How well do first-principles methods describe NaBaBO3 (C2/m)?

Volume: calculated: OFR2 13.22 Å³/atom; GGA-PBEsol 13.28 Å³/atom; the RPA on the volume (on PBEsol's orbitals) 13.52 Å³/atom; r²SCAN+rVV10 13.26 Å³/atom; GGA-PBE 13.93 Å³/atom; PBE0 13.55 Å³/atom; SevenNet-l3i5 (machine-learned potential) 14.09 Å³/atom; rev-vdW-DF2 13.48 Å³/atom; HSE 13.57 Å³/atom; r²SCAN+D3(BJ) 13.27 Å³/atom; r²SCAN 13.48 Å³/atom; vdW-DF3-opt2 13.41 Å³/atom; WC 13.36 Å³/atom; SevenNet-0 (machine-learned potential) 14.1 Å³/atom | lab: 13.52 Å³/atom (296 K, diffraction); 13.51 Å³/atom (diffraction)